crystal, space group, case, functional, remark, result, expt.
MgHgSe10, C2/m, -, PBE, -, mean atomic volume 26.7 Å³ per atom, -
B1 barium telluride, -, -, PBEsol, -, mean atomic volume 41.9 Å³ per atom, volume 42.62 Å³/atom (diffraction)
PdCuPtSn, "F-43m, No. 216", keeping the AgCuPtSn lattice, rSCAN, -, computed band-gap energy 0.00 eV, -
B2 cobalt aluminide, -, under an applied pressure of 15 GPa, LDA, without LO-TO splitting, maximum zone-center phonon frequency (no LO-TO splitting) 387 1/cm, -